Computed values

BiSb3Ge2O10 (space group P1, #1) | DFT (r2SCAN) | average distance from Sb to its 6 nearest neighbors 2.405 Å
B4PBiSb2 (space group R3m, #160) | hybrid DFT (HSE06) | computed smallest direct gap 0.863 eV
BiAgSrBa (space group F-43m, #216) | DFT (r2SCAN) | density ρ 6.453 g cm⁻³ | mean distance to the closest neighbouring atom 3.564 Å | a 8.231 Å | ⟨d⟩ from the Sr site to its 8 NNs 3.564 Å
AlNiAgTi (space group F-43m, #216) | BEEF-vdW | elastic stiffness constant C44 67.04 GPa | intraband plasma frequency ω_p (isotropic average) 3.143 eV | directionally averaged resistivity–mean free path product 16.63 10⁻¹⁶ Ω m² | Hill-averaged Poisson ratio 0.377
CaCsCO3F (space group P-6m2, #187) | DFT (PBEsol) | K_0 53 GPa
MnPt5 (space group Cmmm) | rev-vdW-DF2 (remark: doubtful: it includes the strain energy of another functional's geometry) | enthalpy of formation -0.21 eV atom⁻¹
Sc2HfCu2 (space group P-3m1) | DFT (PBEsol) | N(E) within ~0.2 eV of E_F 1.177 states/eV per atom | isotropic shear modulus μ (Hill approximation) 28.74 GPa | isotropic Young's modulus in the Voigt–Reuss–Hill (VRH) scheme 77.90 GPa | elastic stiffness constant C11 130.6 GPa | elastic stiffness constant C12 92.89 GPa | elastic stiffness constant C13 58.40 GPa
NbInO4 (space group F-43m, #216), in the YNbO4 lattice | DFT (PBEsol) (remark: without LO-TO splitting) | ω_max(Γ) 874 1/cm [experiment: unstrained NbInO4 (P2/c): highest zone-centre phonon 817 cm⁻¹ (powder, Raman spectroscopy)]
CrPdNi4 (space group F-43m) | AM05 (remark: not the ground state) | magnetic moment 0.29 μB per atom
AgPtY2 (space group P4/mmm, #123) | PET-OMat-S (machine-learned potential) | enthalpy of formation -0.79 eV atom⁻¹
ScYRb2Se2S2 (space group P2/m, #10) | DFT (PBEsol) | static ε_r 14.3
NbWIr2 (space group Pmmm) | hybrid DFT (HSE06) | N(E) within ~0.2 eV of E_F 0.542 states/eV per atom | ⟨v_F⟩ 7.172 10⁵ m/s
Al2InNiAu2Ti3 (space group Amm2, #38), in the Ti3Ir2NiInAl2 lattice | DFT (r2SCAN) | mean distance to the closest neighbouring atom 2.548 Å | ⟨d⟩ from the Au site to its 11 NNs 2.780 Å
Ca4TeSeF4 (space group Cmmm, #65), +3% (001) biaxial strain, out-of-plane dimension fixed | DFT (r2SCAN) (remark: without LO-TO splitting) | ω_max(Γ) 357 1/cm
Li2RbAs (space group R-3m, #166) | DFT (r2SCAN) | density ρ 2.852 g cm⁻³ | mean distance to the closest neighbouring atom 2.749 Å | a 4.451 Å | cell length c 17.74 Å | ⟨d⟩ from the Rb site to its 2 NNs 3.239 Å
AlLiS2 (space group P-3m1, #164) | DFT (LDA) | enthalpy of formation -1.40 eV atom⁻¹
TiSiC2 (space group Pmn21, #31) | optB88-vdW (remark: doubtful: it includes the strain energy of another functional's geometry) | enthalpy of formation -0.19 eV atom⁻¹
ZrGd3O (space group P-4m2, #115) | DFT (PBEsol) | N(E) within ~0.4 eV of E_F 1.063 states/eV per atom | isotropic shear modulus μ (Hill approximation) 42.02 GPa | isotropic Young's modulus in the Voigt–Reuss–Hill (VRH) scheme 107.1 GPa | elastic stiffness constant C11 118.9 GPa | elastic stiffness constant C12 58.57 GPa | elastic stiffness constant C13 59.06 GPa
Al4GaN3As2 (space group R3m, #160) | MACE-MPA-0 (machine-learned potential) | elastic stiffness constant C11 128.1 GPa | elastic stiffness constant C12 47.05 GPa | elastic stiffness constant C13 24.60 GPa | elastic stiffness constant C33 115.0 GPa | elastic stiffness constant C44 -3.26 GPa
Rb4H3I (space group Pm-3m, #221) | mTASK | hole conductivity effective mass (directional harmonic mean) 3.669 m_0
Cd2HgS2Te (space group Imm2) | revTPSS (remark: doubtful: it includes the strain energy of another functional's geometry) | enthalpy of formation -0.35 eV atom⁻¹
Ag2CaSe2 (space group P-3m1, #164), in the CaAg2Te2 lattice | r²SCAN50 | computed smallest direct gap 3.646 eV
GaScLi2Te4 (space group I-4, #82) | DD-PBE0 | computed bandgap energy 2.41 eV
orthorhombic Bi2SiO5 (space group Cmc21, #36) | DFT (r2SCAN) | static ε_r 34.6 [experiment: static permittivity 30 (orthorhombic)]
AlB4P4Sb (space group Imm2, #44) | DFT (PBEsol) | polycrystalline transverse sound velocity 5.090 km s⁻¹ | Debye temperature from elastic constants 689.3 K
Sc2C (space group Fd-3m, #227) | DFT (r2SCAN) | enthalpy of formation -0.64 eV atom⁻¹
ordered Si0.5Ge0.375Sn0.125 (space group Cm, #8), (001) plane strained biaxially by -2% | DFT (PBEsol) (remark: without LO-TO splitting) | ω_max(Γ) 498 1/cm
ZnBeTe2 (space group P-4m2, #115), uniaxial strain ∥ [001]: +1.5%, transverse dimensions constant | WC | computed bandgap energy 1.59 eV
InGa5PAs5 (space group Pmm2) | hybrid DFT (HSE06) | computed smallest direct gap 1.232 eV
CuSi2P3 (space group Imm2) | hybrid DFT (HSE06) (remark: doubtful: it includes the strain energy of another functional's geometry) | enthalpy of formation -0.26 eV atom⁻¹
TlRb2NaI6 (space group R-3, #148) | DD-PBE0 | computed bandgap energy 1.67 eV
AgHgBi2As2 (space group Pm) | DFT (PBEsol) | density ρ 9.906 g cm⁻³ | mean distance to the closest neighbouring atom 2.781 Å | a 5.142 Å | b 4.056 Å | cell length c 7.042 Å | lattice angle β of the conventional cell 90.28 °